First-principles data

| Formula | Symmetry | Case | Functional | Remark | Result | observed |
|---|---|---|---|---|---|---|
| AlB2-type zirconium diboride | - | - | B3LYP | - | bulk modulus 238 GPa | bulk modulus = 218 GPa |
| KCu4AsS4 | P21 | - | MS2 | - | calculated bandgap energy 1.34 eV | - |
| M'-type yttrium tantalate | - | - | vdW-DF3-opt2 | - | calculated bandgap energy 4.01 eV | optical gap = 5.1 eV (at an unstated temperature, from absorption and luminescence, on a powder) |
| CsCl-type TmCd | Pm$\bar{3}$m, #221 | - | HSE06 | - | unit-cell edge length a 3.690 Å | a = 3.66 Å |
| CdSb (cadmium antimonide) | Pbca, #61 | - | OFR2 | - | formation energy from the elements -0.07 eV atom⁻¹ | formation enthalpy = -15.1 kJ/mol (298 K) |
| C49 zirconium disilicide | - | - | MS2 | - | single-crystal elastic constant C33 296 GPa; single-crystal elastic constant C44 110 GPa; single-crystal elastic constant C66 112 GPa | - |
| gallium tin sulfide Ga$_2$Sn$_2$S$_5$ | Pna2$_1$, #33 | - | BLYP | - | unit-cell edge length a 13.232 Å; cell parameter along the b axis 6.683 Å; c-axis lattice parameter 11.324 Å | a = 12.41, b = 6.22, c = 10.88 Å (diffraction, on the paper's own axes) |
| pyrochlore neodymium zirconate | - | - | r2SCAN | 4f levels left out | calculated lowest direct bandgap 4.11 eV | - |
| brucite magnesium dihydroxide | P$\bar{3}$m1, #164 | - | PBE | - | cell volume per atom 8.5 Å^3/atom | volume = 8.15 Å³/atom (diffraction) |
| thallium silver telluride TlAgTe$_2$ | I$\bar{4}$m2, #119 | - | OFR2 | - | cell volume per atom 28.6 Å^3/atom | volume = 29.23 Å³/atom (diffraction) |
| zinc-blende silver(I) iodide | - | - | LDA | - | optical dielectric constant 5.93 | electronic permittivity = 4.9 (zincblende) |
| Ruddlesden–Popper Sr3Ti2O7 | I4/mmm | - | HSE06+D3 | - | cell volume per atom 12.4 Å^3/atom | volume = 12.92 Å³/atom (diffraction) |
| α-copper(I) azide | - | after r2SCAN+rVV10 structural relaxation | r2SCAN | of the electrons alone, at long wavelengths | refr. index 2.60; optical birefringence 0.988 | - |
| barium tantalum selenide Ba$_3$Ta$_2$Se$_9$ | P2$_1$/c, #14 | - | optB86b-vdW | - | unit-cell edge length a 7.320 Å; cell parameter along the b axis 12.366 Å; c-axis lattice parameter 17.549 Å; lattice angle β 97.29 degrees | a = 7.358, b = 12.374, c = 17.593 Å (monoclinic Ba3TM2Se9 type, 273 K, single-crystal XRD, on the paper's own axes) |
| NiCr$_2$O$_4$ (nickel chromite) | Fd$\bar{3}$m, #227 | - | optB86b-vdW | - | Ni spin moment 1.26 μB; Cr spin moment 2.23 μB | NiCr2O4 (Fddd): ordered moment = 1.83 μB (for Ni, 2 K, neutron powder diffraction), ordered moment = 1.49 μB (for Cr, 2 K, neutron powder diffraction) |
| rutile germania | P4$_2$/mnm, #136 | - | r²SCAN0 | - | calculated bandgap energy 5.43 eV | band gap = 4.68 eV (rutile, 10 K, optical absorption) |
| InBr3 | C2/m | - | SCAN | - | calculated lowest direct bandgap 3.17 eV | - |
| lutetium cobalt boride LuCo$_3$B$_2$ | P6/mmm, #191 | - | r²SCAN+D3 | - | cell volume per atom 10.3 Å^3/atom | volume = 10.77 Å³/atom (diffraction) |
| spinel manganese thiochromite | - | - | LAK | - | longitudinal wave velocity v$_l$ 6.25 km/s; shear sound velocity 3.31 km/s; T$_{Debye}$ 410 K | - |
| monoclinic tungsten dioxide | - | - | revPBE+D3 | - | W spin moment 0.00 μB | - |
| antifluorite disodium oxide | - | - | LAK | - | formation energy from the elements -1.42 eV atom⁻¹ | formation enthalpy = -414.22 kJ/mol, or -1.431 eV/atom (298.15 K) |
| goslarite (ZnSO$_4$·7H$_2$O) | - | - | r²SCANh | - | unit-cell edge length a 6.710 Å; cell parameter along the b axis 11.805 Å; c-axis lattice parameter 11.974 Å | - |
| skutterudite cobalt triarsenide | - | - | HSEsol | without LO-TO splitting | maximum zone-center phonon frequency (no LO-TO splitting) 350 cm-1 | - |
| D019 Mn$_3$Ge | - | - | PBE0 | - | magnetic moment 1.07 μ_B/atom | Mn3Ge (D0_22, I4/mmm): saturation moment per atom = 0.23 μB (298 K, composition Mn3.4Ge) |